* tetragonal Cu3Fe [P4/mmm]: DFT-PBE stiffness matrix element C12 73.30 GPa, stiffness matrix element C13 117.7 GPa, stiffness matrix element C33 191.0 GPa, stiffness matrix element C44 83.98 GPa, max. atomic spin moment ms 2.612 Bohr magnetons, νH 0.332
* MoFePtNi [P4mm]: DFT-PBE stiffness matrix element C12 89.26 GPa, stiffness matrix element C13 157.4 GPa, stiffness matrix element C33 303.2 GPa, stiffness matrix element C44 133.1 GPa, max. atomic spin moment ms 2.838 Bohr magnetons, νH 0.285
* tetragonal PdCoFe2 [P4/mmm]: DFT-PBE stiffness matrix element C12 88.51 GPa, stiffness matrix element C13 150.0 GPa, stiffness matrix element C33 240.5 GPa, stiffness matrix element C44 96.81 GPa, max. atomic spin moment ms 2.887 Bohr magnetons
* tetragonal CuFe [P4/mmm]: DFT-PBEsol stiffness matrix element C12 53.83 GPa, stiffness matrix element C13 158.9 GPa, stiffness matrix element C33 239.4 GPa, stiffness matrix element C44 109.3 GPa, max. atomic spin moment ms 2.438 Bohr magnetons, νH 0.338; vs experimental value: Fe0.5Cu0.5 (alloy, Fm-3m): ordered moment = 2.35 μB (for Fe, low-temperature saturation magnetization)
* CoPdNi [I4mm]: DFT-PBEsol stiffness matrix element C12 102.1 GPa, stiffness matrix element C13 177.5 GPa, stiffness matrix element C33 285.8 GPa, stiffness matrix element C44 131.5 GPa, max. atomic spin moment ms 1.819 Bohr magnetons, νH 0.304
* cubic SnFe3 [Fm-3m]: DFT-PBEsol stiffness matrix element C12 163.9 GPa, stiffness matrix element C44 114.7 GPa, max. atomic spin moment ms 2.555 Bohr magnetons; vs experimental value: SnFe3 (P63/mmc): ordered moment = 2.2 μB (for Fe, saturation magnetisation)
* tetragonal CdCoAs [P4/nmm]: DFT-PBEsol stiffness matrix element C12 81.51 GPa, stiffness matrix element C13 76.52 GPa, stiffness matrix element C33 184.3 GPa, stiffness matrix element C44 26.91 GPa, νH 0.347, speed of sound (longitudinal, polycrystalline) 4.313 km/s
* tetragonal NiPtCo [I4mm]: DFT-PBEsol stiffness matrix element C12 122.4 GPa, stiffness matrix element C13 192.6 GPa, stiffness matrix element C33 308.3 GPa, stiffness matrix element C44 146.8 GPa, max. atomic spin moment ms 1.796 Bohr magnetons, νH 0.298